1. ScHfMo4 (F-43m), spin-orbit: if heavy: the Boltzmann equation for a metal (on r2SCAN's electron-phonon coupling, with PBEsol's spin-orbit correction) phonon-limited electrical resistivity at 300 K 18.72 micro-ohm cm, electrical resistivity due to phonon scattering at 300 K in the direction of highest conductivity (r²SCAN plus any spin-orbit coupling correction) 18.72 micro-ohm cm, maximum-to-minimum directional resistivity ratio from r2SCAN with any spin-orbit coupling correction 1.00, electron λ_mfp (300 K, r2SCAN, any SOC correction applied) 6.1 nm, τ_Drude (300 K, r2SCAN, SOC-corrected where applicable) 10.3 fs, 300 K resistivity of 8-nm-wide square nanowires from r2SCAN, corrected for spin-orbit interaction where applicable 32.2 micro-ohm cm
2. Cd5Te4S (I-4), temperature: 600, bands: hse06, carriers: electrons, doping: 19: r2SCAN's bands fitted to HSE06's (with spin-orbit coupling) E_g of the adopted band structure in HSE06 with spin-orbit interaction 1.28 eV
3. AlSb: r²SCAN highest principal lattice thermal conductivity (LTC) at 300 K from an r2SCAN phonon BTE calculation 61.38 W/(m·K)
4. Nd3Cu4Si4 (Immm): r²SCAN ρ(300 K) 31.4 micro-ohm cm
5. Mg3SeS2 (Cc): a fit to the RPA's screening (on r2SCAN's bands) screening parameter μ 1.17 Å⁻¹
6. Cu2CdSiSe4 (Pc): HSE06 computed smallest direct gap 1.69 eV
7. Y2Sn3Sb (I41/amd): r2SCAN+rVV10 formation energy -0.76 eV per atom
8. Sr2CaSb2 (Ibam): r2SCAN+rVV10 theoretical density 4.04 g/cm³, energy relative to competing phases 60 meV atom⁻¹, cohesive energy 3.53 eV per atom
9. trigonal IrTe2: r²SCAN electrical resistivity of a square nanowire 8 nm wide at 300 K (r2SCAN) 52.6 micro-ohm cm
10. (111)-oriented Mg2Zr5O12 surface (P-1): r2SCAN+rVV10 E_surf 1.14 J/m²
11. (01-13)-oriented Fe7Co2 surface (P-3m1): r²SCAN work function 4.90 eV
12. Fe2Ni5 (C2/c): r²SCAN shear modulus 79 GPa, Young's modulus (Y) 209 GPa
13. CaCrTeO6 (Cc): r2SCAN+U shear modulus 55 GPa, Young's modulus (Y) 142 GPa
14. ordered CuAlTe0.5S1.5 (C2), temperature: 300, mass of: Al, mass: 69.7: Boltzmann equation in r2SCAN, with Al's mass set to 69.7 average lattice thermal conductivity at 300 K (BTE, r2SCAN) with the atomic mass of one element changed 6.90 W/(m·K), r2SCAN Boltzmann-transport lattice thermal conductivity κ_l along the best-conducting direction at 300 K after mass substitution on one element 7.69 W/(m·K), lowest directional κ_L at 300 K (r2SCAN, phonon BTE, mass of one element altered) 6.12 W/(m·K), r2SCAN-BTE phonon thermal conductivity anisotropy factor (highest/lowest direction) at 300 K after changing the atomic mass of one element 1.26, mean phonon thermal conductivity of the isotopically pure crystal at 300 K from the Boltzmann transport equation in r2SCAN, with the mass of one element altered 6.95 W/(m·K), average phonon linewidth-to-frequency ratio at 300 K from the r2SCAN Boltzmann transport equation with the mass of one element modified 3.40 %
15. AgZn2InTe4 (I-4), temperature: 300: Boltzmann equation in r2SCAN κ_l,avg (300 K, phonon BTE, r2SCAN) 3.80 W/(m·K), κ_lat along the lowest-conductivity axis (T = 300 K, r²SCAN) 3.73 W/(m·K), κ_ph anisotropy (most conductive over least conductive direction) at T = 300 K in r2SCAN 1.03, mean relative phonon linewidth at 300 K (r2SCAN) 1.6 %, r2SCAN BTE coherent share of κ_lat at 300 K 2.25 %
16. SrCuGe3 (I4mm): r2SCAN, from the optical spectrum Drude plasma frequency 5.29 eV
17. Mn3Co3Ga2 (R3m): r²SCAN incompressibility 145 GPa
18. (21-30)-oriented TlSb surface (P6_3mc): r²SCAN E_surf 0.25 J/m²
19. ThAl2 (Fd-3m): r²SCAN formation energy -0.44 eV per atom; vs observed: ThAl2 (P6/mmm): formation enthalpy = -140 kJ/mol, or -0.485 eV/atom (298 K, direct synthesis calorimetry)
20. Ca7Bi3O2 (Cmmm): r²SCAN median-to-maximum ratio of the plasma frequencies along the three principal axes 0.88, planar-surface α_s 68 %, plasmonic FOM (−Re ε/Im ε) at 1550 nm 0.26, R(1550 nm) 50 %, polarization contrast in reflectance at 1550 nm 16 points
21. BaSrLuBiO6 (Pc): r²SCAN cell volume per atom 15.0 Å^3/atom
22. orthorhombic ZnSiN2: HSE06 magnetic moment per atom 0.00 Bohr magnetons per atom
23. NaCuO (I4/mmm): r2SCAN+U shear modulus 24 GPa, Young's modulus (Y) 62 GPa
24. (10-17)-oriented V3MoO6 surface (R32): r2SCAN+rVV10 E_surf 1.96 J/m²
25. Rh7Sn (P4/mmm): r²SCAN formation energy -0.12 eV per atom
26. Sc4As2O9 (P1): r2SCANh (remark: without LO-TO splitting) maximum zone-center phonon frequency (no LO-TO splitting) 777 1/cm
27. RbErZnSe3 (Cmcm): r²SCAN (remark: 4f moments left out) magnetic moment per atom 0.00 Bohr magnetons per atom
28. (11-21)-oriented MgAg5 surface (P-62m): r²SCAN E_surf 0.99 J/m²
29. La3Sc2Ga3O12 garnet, temperature: 300: GGA-PBEsol 4ph share of the total scattering rate of heat-carrying phonons in a PBEsol phonon BTE calculation at 300 K 3.7 %, Λ_50 (PBEsol phonon BTE, 300 K) 87.4 nm
30. (110)-oriented YHf2N3 surface (I4/mmm): r²SCAN E_surf 1.34 J/m²
31. Ta5Mn3 (P-4m2): r²SCAN (remark: the magnetic order is undecided) magnetic moment per atom 0.38 Bohr magnetons per atom
32. Sc4C2As (Cmcm): r²SCAN (remark: the magnetic order is undecided) magnetic moment per atom 0.00 Bohr magnetons per atom